{"compound": "B2SbAs", "space_group": "No. 8", "system": "under uniaxial strain of +2% in the [100] direction", "method": "DFT (PBEsol)", "volume [A^3/atom]": 16}
{"compound": "MgAl2GeO6", "space_group": "No. 164", "method": "HSE06+D3(BJ)", "computed VBM–CBM gap [eV]": 1.6}
{"compound": "SnTe", "space_group": "F-43m", "method": "MS-B86bl", "remark": "doubtful: the gap is so narrow that the bands may be crossed or inverted", "computed E_g (direct) [eV]": 0.845, "experiment": "SnTe (rock salt, Fm-3m): band gap = 0.18 eV"}
{"compound": "SiZr2N", "space_group": "No. 71", "method": "r2SCAN meta-GGA", "volume [A^3/atom]": 16}
{"compound": "InCo2AsP", "space_group": "Fmm2", "method": "AM05", "density of states N(E) averaged over approximately E_F ± 0.2 eV [states/eV per atom]": 0.661}
{"compound": "Ta3MoN2", "space_group": "No. 156", "system": "ε_biax = -1.5% in the (0001) plane", "method": "r2SCAN+SOC", "density of states N(E) averaged over approximately E_F ± 0.2 eV [states/eV per atom]": 0.478, "energy relative to the unstrained structure [meV/atom]": 4.912, "average in-plane stress (tensile positive) [GPa]": -4.032}
{"compound": "AgCu2TiSe4", "space_group": "No. 121", "system": "in the unit cell of AgCu2SnSe4", "method": "PBEsol+DMFT", "largest persistent d-electron local moment in the paramagnet [μ_B]": 0.074, "maximum instantaneous local moment of a d shell [μ_B]": 1.508, "mass enhancement factor": 1.011}
{"compound": "Y6As2Sb3Bi", "space_group": "No. 12", "system": "ε_biax = -1.5% in the (001) plane", "method": "PET-OMAD-S (machine-learned potential)", "volume [A^3/atom]": 27}
{"compound": "Li2ZnTi3O8", "space_group": "P213", "system": "+1.6% biaxial strain in the (001) plane", "method": "DFT (PBEsol)", "static dielectric constant": 33, "experiment": "unstrained Li2ZnTi3O8 (alloy, P4332): static permittivity = 25.6 (microwave dielectric measurement)"}
{"compound": "Hg4ZnSe2Te3", "space_group": "No. 160", "system": "+4.5% shear, axes [0001] and [1-100]", "method": "BEEF-vdW", "energy relative to the unstrained structure [meV/atom]": 2.314, "σ_shear [GPa]": 0.470}
{"compound": "Nb2MoIr", "space_group": "P4/mmm", "method": "r2SCAN meta-GGA", "density of states N(E) averaged over approximately E_F ± 0.2 eV [states/eV per atom]": 0.709, "mean carrier speed at the Fermi energy [10⁵ m/s]": 4.270}
{"compound": "Nb2Rh2GaBi", "space_group": "No. 122", "method": "r2SCAN+rVV10", "formation energy from the elements [eV atom⁻¹]": -0.4}
{"compound": "Au2CdSiTe4", "space_group": "No. 121", "method": "HSE06 hybrid DFT", "formation energy from the elements [eV atom⁻¹]": -0.2}
{"compound": "ZrMnPt2", "space_group": "No. 123", "method": "MS2", "computed VBM–CBM gap [eV]": 0.0}
{"compound": "Na5CuAs2", "space_group": "No. 166", "method": "MACE-MPA-0 (machine-learned potential)", "formation energy from the elements [eV atom⁻¹]": -0.4}
{"compound": "InGaAlTe4", "space_group": "P-421m", "system": "P-4 order with 33% unlike pairs", "method": "vdW-DF2", "computed VBM–CBM gap [eV]": 0.0}